With HSE06, we obtain for Li4Cl2IBr [I-4] a calculated energy band gap of 5.82 eV.
Calculations on H6 In1 Sb1 [Fm-3m, no. 225] with r2SCAN yield a density of electronic states g(E) within roughly 0.2 eV on either side of the Fermi level of 0.115 states/eV per atom.
With r2SCAN, we obtain for RuCu3Al6 [P3m1] a mean atomic volume of 14.8 Å^3/atom.
Calculations on strontium indium tin germanide (Sr₃In₂SnGe) [Imm2, no. 44] with PET-OMat-S (machine-learned potential) yield a ΔHf of -0.52 eV/atom.
With LDA, we obtain for sodium lithium silver carbide (Na₂LiAg₃C₆) [R32, no. 155] a ΔHf of 0.65 eV/atom.
With HSE06, we obtain for BaPt [P63/mmc] a mean atomic volume of 30.5 Å^3/atom. In the lab, it shows a volume of 30.01 Å³/atom (293 K, diffraction).
Calculations on NiSeO3 [Pnma] with r2SCAN (remark: not the ground state) yield a net spin moment of 0.40 μB per atom.
Calculations on C₈H₈N₂O₂ [C2/c, no. 15] (pressurized to 1.5 GPa) with OFR2 yield a hole eff. mass (directional harmonic avg.) of 3.016 m₀.
Calculations on Cd5 Hg1 S3 Te3 [Cm, no. 8] with M06-SX yield a calculated min. direct gap of 1.154 eV.
Calculations on aluminum bismuth oxide (AlBiO₃) [P-3m1, no. 164] with PBEsol yield a ΔHf of -1.74 eV/atom.
Calculations on the Y-Pt-Al compound Y₂Pt₆Al [C2/m, no. 12] with r2SCAN yield a mean atomic volume of 18.0 Å^3/atom.
Calculations on SrSnZr2O6 [R3] (at 16 GPa) with HSE06+BSE yield an electron–hole binding energy of the lowest direct excitonic state of 0.425 eV, an energy of the first bright exciton of 3.350 eV and an index of refraction n at a wavelength of 589 nm accounting for electron-hole attraction of 2.432.